Calculated properties

| Crystal | Space group | System | Method | Remark | Result | experimental value |
|---|---|---|---|---|---|---|
| VNb2N3 | No. 187 | +1.2% biaxial strain in the (0001) plane | LDA | - | density of states within about 0.4 eV of the Fermi level 0.233 states/eV per atom | - |
| PtSeTe | P3m1 | +2% uniaxial strain along [1-100] | r2SCAN+D3(BJ) | - | volume 22.5 Å³/atom | - |
| ordered GeS0.5Se1.5 | No. 5 | - | PBEsol | doubtful | hole mass (harmonic mean over directions) 1.256 m_e | - |
| Pb2ZrTaO6 | P4/mmm | at 8 GPa | optB88-vdW | - | density of states within about 0.2 eV of the Fermi level 0.425 states/eV per atom | - |
| TiSi3O8 | No. 143 | - | HSE06 | - | calculated band gap 6.13 eV | - |
| tantalum(IV) sulfide (TaS2) | - | two-dimensional crystal | rev-vdW-DF2 | - | density of states within about 0.2 eV of the Fermi level 0.500 states/eV per atom | - |
| Zn3Cd3S5Se | No. 8 | - | HSE06@PBE | - | calculated smallest direct gap 2.308 eV | - |
| Si6C5Ge | No. 146 | - | PBEsol | - | volume 11.9 Å³/atom | - |
| In3N2As | No. 156 | - | PBE | - | volume 19.9 Å³/atom | - |
| Ge3As4 | No. 159 | - | PET-MAD-S 1.6 (machine-learned potential) | - | lowest optical phonon at the zone centre (negative if imaginary) 45.02 cm⁻¹ | - |
| fcc platinum | - | - | GFN1-xTB (tight binding) | - | volume 17.3 Å³/atom | volume 15.08 Å³/atom (diffraction) |
| HgZr3 | No. 223 | - | SevenNet-0 (machine-learned potential) | without LO-TO splitting | highest zone-center phonon 147 cm-1 | - |
| Ga2SbI | No. 187 | - | r²SCAN | doubtful: it includes the strain energy of another functional's geometry | formation energy -0.06 eV/atom | - |
| Zr2Fe3Ge | P63/mmc | -2.4% biaxial strain in the (0001) plane | LDA | - | strain normal to the (0001) plane 2.110 % | - |
| 2H-carborundum | - | started as wurtzite | Vashishta (force field) | - | volume 10.2 Å³/atom | volume 10.34 Å³/atom (diffraction) |
| dhcp Co | P63/mmc | - | MACE-MPA-0 (machine-learned potential) | without LO-TO splitting | highest zone-center phonon 240 cm-1 | - |
| anatase hafnium dioxide | - | - | SevenNet-l3i5 (machine-learned potential) | - | volume 14.2 Å³/atom | HfO2 (P21/c): volume 11.53 Å³/atom (diffraction) |
| V2MgCdO7 | No. 5 | - | PBEsol | - | formation energy -2.38 eV/atom | - |
| ordered Sn0.75Si0.25O2 | No. 148 | -1% biaxial strain in the (0001) plane | PBEsol | - | energy relative to the unstrained cell 3.731 meV/atom; mean in-plane stress, positive in tension -5.584 GPa | - |
| Al6Cu2Ir | No. 10 | at 8 GPa | PBEsol | - | volume 15.3 Å³/atom | - |
| Al2AsPO8 | No. 82 | +1.2% biaxial strain in the (001) plane | PBEsol | - | energy relative to the unstrained cell 0.247 meV/atom; mean in-plane stress, positive in tension 0.418 GPa | - |
| Ga16Ni7Hf6 | No. 225 | - | PBE | - | volume 15.2 Å³/atom | - |
| 2H-copper(I) aluminate | No. 194 | -3.6% biaxial strain in the (0001) plane | PET-OMat-S (machine-learned potential) | - | volume 9.6 Å³/atom | unstrained CuAlO2 (P63/mmc): volume 9.99 Å³/atom (diffraction) |
| SbB5N6 | No. 38 | - | PBE+D3(BJ) | - | volume 10.5 Å³/atom | - |